{"formula": "Dy2Fe15Co2C", "sg": "C2/m, No. 12", "xc": "r2SCAN", "remark": "4f levels left out", "computed band gap [eV]": 0.00}
{"formula": "Al2Sn2S5", "sg": "Pna21, No. 33", "xc": "HSE06", "computed band gap [eV]": 2.39}
{"formula": "Li2NiMn3O8", "sg": "R-3m", "xc": "r2SCAN+U", "computed band gap [eV]": 1.12}
{"formula": "RaMg2Sb2O8", "sg": "R-3, No. 148", "xc": "DD-r2SCANH with spin-orbit coupling", "computed band gap [eV]": 5.52}
{"formula": "alpha-Li5AlO4", "xc": "r2SCAN", "computed band gap [eV]": 5.59}
{"formula": "ScGaO3", "sg": "C2/m, No. 12", "xc": "r2SCAN", "computed band gap [eV]": 4.18}
{"formula": "LaMg2P2", "sg": "P-3m1, No. 164", "xc": "r2SCAN", "computed band gap [eV]": 0.00}
{"formula": "BaAu9Zn3", "sg": "C2/m, No. 12", "xc": "r2SCAN", "computed band gap [eV]": 0.00}
{"formula": "scheelite-type SrMoO4", "sg": "I41/a", "xc": "DD-r2SCANH with spin-orbit coupling", "computed band gap [eV]": 6.65}
{"formula": "Cu2ZnGeTe2S2", "sg": "C2", "xc": "HSE06", "computed band gap [eV]": 1.02}
{"formula": "Cu4TiTe4", "sg": "P-43m, No. 215", "xc": "HSE06", "computed band gap [eV]": 1.67}
{"formula": "NaTl", "sg": "Cmcm, No. 63", "xc": "r2SCAN+rVV10", "computed band gap [eV]": 0.00}
{"formula": "Y3TeSe3", "sg": "I4132", "xc": "r2SCAN", "computed band gap [eV]": 0.00}
{"formula": "NaCa3MgFeSi4O14", "sg": "P1", "xc": "HSE06", "computed band gap [eV]": 4.47}
{"formula": "In2AlBi3", "sg": "I-4m2, No. 119", "xc": "HSE06", "computed band gap [eV]": 0.00}
{"formula": "ScGa(BO3)2", "sg": "R-3, No. 148", "xc": "DD-r2SCANH with spin-orbit coupling", "computed band gap [eV]": 8.04}
{"formula": "Ge3As2Te6", "sg": "R-3m", "xc": "HSE06", "computed band gap [eV]": 0.41}
{"formula": "Mg2Zn3SeS4", "sg": "Cm, No. 8", "xc": "HSE06", "computed band gap [eV]": 3.35}
{"formula": "Mg2Si2As3P", "sg": "C2", "xc": "HSE06", "computed band gap [eV]": 1.83}
{"formula": "CsAuSiS3", "sg": "C2/m, No. 12", "xc": "r2SCAN+rVV10", "computed band gap [eV]": 2.22}
{"formula": "Zn4TeSe3", "sg": "R3m", "xc": "r2SCAN", "computed band gap [eV]": 1.01}
{"formula": "monoclinic Cu2SiS3", "sg": "Cc, No. 9", "xc": "r2SCAN", "computed band gap [eV]": 1.62, "measured": "band gap 2.56 eV (powder)"}
{"formula": "Y3GaO6", "sg": "Cmc21, No. 36", "xc": "r2SCAN+rVV10", "computed band gap [eV]": 4.38, "measured": "band gap 5.49 eV (powder, UV-visible absorption)"}
{"formula": "RuIr3O8", "sg": "Immm", "xc": "r2SCAN", "computed band gap [eV]": 0.00}